Computed values

AlBAs<sub>2</sub> (R3m, #160)
functional: DFT-PBE
theoretical maximum gap around the Fermi energy: 0.398 eV
theoretical HOMO-LUMO energy gap ΔE<sub>HL</sub>: 0.398 eV

magnesium sulphide (P6<sub>3</sub>mc, #186), In<sub>Mg</sub> center (site 1 of 2), 1 out of 16
functional: B3LYP
theoretical maximum gap around the Fermi energy: 2.803 eV
theoretical HOMO-LUMO energy gap ΔE<sub>HL</sub>: 0.000 eV

tetragonal silicon disulfide
functional: DFT-r2SCAN
theoretical maximum gap around the Fermi energy: 3.519 eV
theoretical HOMO-LUMO energy gap ΔE<sub>HL</sub>: 3.519 eV

α-BeCl2 (Ibam), Te substituting for Cl, 25% Te
functional: HSE06@PBE
theoretical maximum gap around the Fermi energy: 3.515 eV
theoretical HOMO-LUMO energy gap ΔE<sub>HL</sub>: 1.652 eV
net spin magnetisation per cell: 1 Bohr magnetons
maximum spin magnetic moment on a single atom: 0.377 Bohr magnetons

silicon (R-3m, #166), Bi<sub>Si</sub> center, (111)-oriented, in-plane biaxial strain of +1%, 1 of 32 sites doped
functional: DFT-PBE
theoretical maximum gap around the Fermi energy: 0.230 eV
theoretical HOMO-LUMO energy gap ΔE<sub>HL</sub>: 0.000 eV
lab value: undoped Si (diamond structure, Fd-3m): band gap = 1.12 eV

Ba<sub>2</sub>TiPbO<sub>6</sub> (Fm-3m, #225)
functional: optB88-vdW
theoretical maximum gap around the Fermi energy: 1.542 eV
theoretical HOMO-LUMO energy gap ΔE<sub>HL</sub>: 1.542 eV

wurtzite SiGe (P6<sub>3</sub>mc, #186), C<sub>Ge</sub> center, 1 out of 24
functional: HSE06@PBE
theoretical maximum gap around the Fermi energy: 0.970 eV
theoretical HOMO-LUMO energy gap ΔE<sub>HL</sub>: 0.970 eV
lab value: Si0.5Ge0.5 (alloy, amorphous): optical gap = 1.45 eV (film, hydrogenated a-Si,Ge:H, about 50 at.% Ge, glow discharge, Tauc plot)

gamma-alane, neutral Vac<sub>H</sub> center (site 2 of 4), periodic cell with 48 atoms
functional: DFT-HSE06
theoretical maximum gap around the Fermi energy: 2.032 eV
theoretical HOMO-LUMO energy gap ΔE<sub>HL</sub>: 1.603 eV
net spin magnetisation per cell: 1 Bohr magnetons
maximum spin magnetic moment on a single atom: 0.045 Bohr magnetons
lab value: undoped AlH3 (R-3c): optical gap = 3.72 eV (powder, UV-vis diffuse reflectance absorption edge)

MnBi<sub>2</sub>Te<sub>4</sub>, Sn<sub>Bi</sub> center in a sheet, 25% Sn-doped
functional: DFT-HSE06
theoretical maximum gap around the Fermi energy: 0.481 eV
theoretical HOMO-LUMO energy gap ΔE<sub>HL</sub>: 0.000 eV
net spin magnetisation per cell: 9.037 Bohr magnetons
maximum spin magnetic moment on a single atom: 4.478 Bohr magnetons

spinel cadmium aluminum selenide, As<sub>Se</sub> center, 3.12% As-doped
functional: r2SCANh
theoretical maximum gap around the Fermi energy: 1.822 eV
theoretical HOMO-LUMO energy gap ΔE<sub>HL</sub>: 0.493 eV
net spin magnetisation per cell: 1 Bohr magnetons
maximum spin magnetic moment on a single atom: 0.210 Bohr magnetons
lab value: undoped CdAl2Se4 (I-4): band gap = 3.07 eV (single crystal, 85 K, transmittance and reflectance)

CsAgO (I4/mmm), neutral Cs-on-Ag antisite, 36-atom cell
functional: B3LYP
theoretical maximum gap around the Fermi energy: 2.945 eV
theoretical HOMO-LUMO energy gap ΔE<sub>HL</sub>: 2.945 eV

ScInO<sub>3</sub> (P6<sub>3</sub>/mmc, #194)
functional: DFT-PBEsol
theoretical maximum gap around the Fermi energy: 2.304 eV
theoretical HOMO-LUMO energy gap ΔE<sub>HL</sub>: 2.304 eV

In2AlAs3 (Cm)
functional: TPSS
theoretical maximum gap around the Fermi energy: 0.525 eV
theoretical HOMO-LUMO energy gap ΔE<sub>HL</sub>: 0.525 eV

ScCu<sub>3</sub>In<sub>2</sub>O<sub>6</sub> (C2/m, #12), N<sub>O</sub> center (site 1 of 2), 1 out of 18
functional: DFT-r2SCAN
theoretical maximum gap around the Fermi energy: 1.389 eV
theoretical HOMO-LUMO energy gap ΔE<sub>HL</sub>: 0.000 eV

GaAl<sub>5</sub>N<sub>6</sub> (P31m, #157)
functional: DFT-PBEsol
theoretical maximum gap around the Fermi energy: 3.716 eV
theoretical HOMO-LUMO energy gap ΔE<sub>HL</sub>: 3.716 eV

HfSnS<sub>2</sub>Se<sub>2</sub> (P3m1, #156)
functional: r2SCAN+rVV10
theoretical maximum gap around the Fermi energy: 0.936 eV
theoretical HOMO-LUMO energy gap ΔE<sub>HL</sub>: 0.936 eV

Mg<sub>2</sub>AlNbO<sub>6</sub> (R3, #146), Au<sub>Mg</sub> center (site 1 of 2), 25% Au-doped
functional: DFT-PBE
theoretical maximum gap around the Fermi energy: 1.997 eV
theoretical HOMO-LUMO energy gap ΔE<sub>HL</sub>: 0.000 eV

GeHf<sub>3</sub>O<sub>8</sub> (P-4m2, #115)
functional: HSE06@PBE
theoretical maximum gap around the Fermi energy: 6.127 eV
theoretical HOMO-LUMO energy gap ΔE<sub>HL</sub>: 6.127 eV

orthorhombic zinc silicon nitride, Al<sub>Si</sub> center, 1 out of 8
functional: DFT-PBE
remark: doubtful: the moment doesn't fit the electron count, so bands are partly filled on this k-mesh
theoretical maximum gap around the Fermi energy: 3.057 eV
theoretical HOMO-LUMO energy gap ΔE<sub>HL</sub>: 0.000 eV

ZnSnBr<sub>6</sub>, isolated sheet
functional: PBE+D3(BJ)
remark: doubtful: the result may have an error that comes from the set-up or the analysis
theoretical maximum gap around the Fermi energy: 2.153 eV

phosphorus, Ge<sub>P</sub> center in a sheet, 1 out of 32
functional: WC
theoretical maximum gap around the Fermi energy: 0.900 eV
theoretical HOMO-LUMO energy gap ΔE<sub>HL</sub>: 0.416 eV

SnGeSe<sub>2</sub> (Pmn2<sub>1</sub>, #31)
functional: rVV10
remark: doubtful
theoretical maximum gap around the Fermi energy: 0.654 eV
theoretical HOMO-LUMO energy gap ΔE<sub>HL</sub>: 0.654 eV

Ge<sub>2</sub>Sb<sub>4</sub>SeTe<sub>7</sub> (P1, #1)
functional: HSE06@PBE
theoretical maximum gap around the Fermi energy: 0.438 eV
theoretical HOMO-LUMO energy gap ΔE<sub>HL</sub>: 0.438 eV

K<sub>4</sub>NaCl<sub>5</sub> (C2/m, #12), neutral Li<sub>i</sub> center, periodic cell with 30 atoms
functional: DFT-PBE
theoretical maximum gap around the Fermi energy: 5.070 eV
theoretical HOMO-LUMO energy gap ΔE<sub>HL</sub>: 0.000 eV